DFT results

| Compound | Symmetry | System | Method | Remark | Result | observed |
|---|---|---|---|---|---|---|
| Sc2CS | R3m | +2% biaxial strain in the (0001) plane | mBJ | - | calculated smallest direct gap 1.326 eV | - |
| YLuV2Se8 | I-4, tetragonal | biaxial ε_∥ = +0.75%, (001) plane | r²SCAN | - | calculated smallest direct gap 0.315 eV | - |
| CsCaN3O6 | R3, rhombohedral | - | HSE | - | calculated smallest direct gap 4.825 eV | - |
| YSbO3 | R3m | - | HSE | - | calculated smallest direct gap 4.925 eV | - |
| ScAlN2 | R-3m | +1% biaxial strain in the (0001) plane | HSE | - | calculated smallest direct gap 2.777 eV | - |
| cubic perovskite CsHgF3 | Pm-3m, cubic | - | HSE06@PBE | - | calculated smallest direct gap 4.968 eV | - |
| ordered Cd0.2Zn0.8Se | R3m, rhombohedral | -2.25% (0001) biaxial strain, out-of-plane dimension fixed | rev-vdW-DF2 | - | calculated smallest direct gap 0.760 eV | Cd0.2Zn0.8Se (alloy, zincblende, F-43m): band gap 2.37 eV (film, 300 K, spectroscopic ellipsometry) |
| GeSi2 | Imma, orthorhombic | uniaxial strain ∥ [010]: +0.5% | TASK | - | calculated smallest direct gap 1.545 eV | - |
| tetragonal strontium acetylide | I4/mmm, tetragonal | biaxial ε_∥ = -1.5%, (001) plane | SCAN0 | - | calculated smallest direct gap 4.654 eV | - |
| chalcopyrite CuBS2 | - | biaxial ε_∥ = +2%, (110) plane | evGW0@r2SCAN | - | calculated smallest direct gap 2.575 eV | CuBS2 (I-42d): optical gap 3.61 eV (at an unstated temperature, by diffuse reflectance, on a powder) |
| ordered In0.5Sc0.5N | I-42d, tetragonal | constrained to the InGaN2 lattice | DD-RSH-CAM | - | calculated smallest direct gap 4.177 eV | - |
| B4PAsSb2 | Amm2, orthorhombic | - | mBJ | - | calculated smallest direct gap 1.216 eV | - |
| Rb2GaH5 | I4mm, tetragonal | - | WC | - | calculated smallest direct gap 1.584 eV | - |
| ordered Ba0.5Ca0.5Te | P4/mmm, tetragonal | - | r2SCAN0 | - | calculated smallest direct gap 3.227 eV | - |
| ordered In0.25Al0.75Sb | I-42m, tetragonal | - | M08-HX | - | calculated smallest direct gap 3.442 eV | - |
| AgCuSc2Se4 | I-42m, tetragonal | uniaxial strain ∥ [001]: +1.5% | HISS+SOC | - | calculated smallest direct gap 2.649 eV | - |
| cadmium(II) selenide | R3m, rhombohedral | - | HSE | - | calculated smallest direct gap 1.520 eV | CdSe (P63mc): band gap 1.74 eV (300 K) |
| ordered In0.5Ga0.5S0.5Se0.5 | R3m, rhombohedral | - | rev-vdW-DF2 | - | calculated smallest direct gap 0.464 eV | - |
| ScBr2I | P63/mmc | on the lattice of TlBr2I | DFT-LDA | doubtful: the gap is so narrow that the bands may be crossed or inverted | calculated smallest direct gap 0.035 eV | - |
| K2Li2HfSe4 | C2/m | - | HSE12 | - | calculated smallest direct gap 2.187 eV | - |
| KInC2O6 | R-3, rhombohedral | biaxial ε_∥ = +0.8%, (0001) plane | evGW0@r2SCAN | - | calculated smallest direct gap 7.533 eV | - |
| rhombohedral germanium(II) telluride | - | - | HSE | - | calculated smallest direct gap 1.031 eV | - |
| Ga7P6Sb | R3m, rhombohedral | - | HISS | - | calculated smallest direct gap 0.915 eV; hole mass (harmonic mean over directions) 0.227 m_e | - |
| Pb2Sb2STe4 | R3m, rhombohedral | - | HSE | - | calculated smallest direct gap 0.427 eV | - |
| dibarium germanate | I4/mmm, tetragonal | - | HSE | - | calculated smallest direct gap 4.623 eV | - |
| ordered In0.2Al0.8P0.6As0.4 | R3m, rhombohedral | under 3 GPa pressure | DFT-LDA | - | calculated smallest direct gap 1.843 eV | - |
| Ruddlesden-Popper dibarium stannate | - | uniaxial strain ∥ [001]: +1% | DD-RSH-CAM | - | calculated smallest direct gap 5.882 eV | - |
| HfSnPtSe6 | R3, rhombohedral | under 4.5 GPa pressure | r2SCAN+D3(BJ) | - | calculated smallest direct gap 1.146 eV | - |
| KIrO2 | P6_3/mmc, hexagonal | - | DFT-LDA | - | calculated smallest direct gap 1.798 eV | - |
| ordered Ba0.25Ca0.75S | Cmmm, orthorhombic | under +1.5% shear between [001] and [100] | r²SCAN | - | calculated smallest direct gap 2.617 eV | - |
| calcium dioxide | Cmcm, orthorhombic | - | DFT-LDA | - | calculated smallest direct gap 2.756 eV | - |
| LuBiO3 | R-3 | at 6 GPa | GGA-PBEsol | - | calculated smallest direct gap 2.351 eV | - |